{"formula": "Pd4GeSi3", "sg": "Pm", "case": "Sb substituting for Si (site 2 of 3), under -3% of biaxial strain in the (010) plane (on the ordered crystal's own axes), 8.33% Sb", "xc": "GGA-PBE", "unit-cell edge length a [angstrom]": 5.508, "cell length b [angstrom]": 3.723, "c [angstrom]": 6.042, "mean dopant-site bond length (CN = 8) [angstrom]": 2.726, "volumetric strain based on volume per atom [%]": 2.109}
{"formula": "WMoS3Se", "sg": "P3m1", "case": "substitutional Cr impurity at the W site, 1 in every 4 substituted", "xc": "rev-vdW-DF2", "remark": "doubtful", "unit-cell edge length a [angstrom]": 3.188, "c [angstrom]": 12.50, "mean dopant-site bond length (CN = 6) [angstrom]": 2.346, "volumetric strain based on volume per atom [%]": -1.191}
{"formula": "WMoGe2Si2", "sg": "P1", "xc": "GGA-PBE", "unit-cell edge length a [angstrom]": 3.283, "cell length b [angstrom]": 4.660, "c [angstrom]": 6.564, "ρ [g/cm³]": 9.176, "mean NN distance [angstrom]": 2.643, "average bond length from W to its 10 closest atoms [angstrom]": 2.682}
{"formula": "HfTi2NbSi8", "sg": "Pm", "xc": "r²SCAN", "unit-cell edge length a [angstrom]": 7.123, "cell length b [angstrom]": 3.592, "c [angstrom]": 7.195}
{"formula": "Ba2AlNbO6", "sg": "Pmm2", "xc": "GGA-PBE", "unit-cell edge length a [angstrom]": 4.031, "cell length b [angstrom]": 8.060, "c [angstrom]": 4.043, "ρ [g/cm³]": 6.202, "mean NN distance [angstrom]": 2.136, "average bond length from Al to its 6 closest atoms [angstrom]": 2.029}
{"formula": "θ-CuGa2", "case": "substitutional Fe impurity at the Cu site, 1 in every 8 substituted", "xc": "LDA", "unit-cell edge length a [angstrom]": 2.767, "c [angstrom]": 5.695, "mean dopant-site bond length (CN = 12) [angstrom]": 2.573, "volumetric strain based on volume per atom [%]": -1.034}
{"formula": "HfZrTi2Si8", "sg": "C2", "case": "substitutional As impurity at the Si site (site 4 of 6), 1 in every 24 substituted", "xc": "r²SCAN", "unit-cell edge length a [angstrom]": 3.607, "cell length b [angstrom]": 14.23, "c [angstrom]": 7.224, "mean dopant-site bond length (CN = 8) [angstrom]": 2.676, "volumetric strain based on volume per atom [%]": 0.704}
{"formula": "La4Ti3O12", "sg": "R-3", "xc": "GGA-PBE", "unit-cell edge length a [angstrom]": 5.597, "c [angstrom]": 26.38, "experiment": "a = 5.561, c = 26.24 Å (diffraction)"}